r2SCAN gives orthorhombic TcRb2OF4 [Immm, no. 71] a cell volume per atom of 19.6 A^3/atom.
r2SCAN+U predicts that rhombohedral ordered Cs1.75Na1.25CeF6 [R3m, no. 160] has a cell volume per atom of 19.5 A^3/atom.
PBE predicts that CsYCdSe3 [Cmcm] has a cell volume per atom of 32.9 A^3/atom. In the lab, CsYCdSe3 (Cmcm) shows a volume of 30.91 Å³/atom (153 K, diffraction).
r2SCAN+rVV10 predicts that monoclinic Mo4RbO12 [C2/m, no. 12] (no spin) has a cell volume per atom of 15.4 A^3/atom.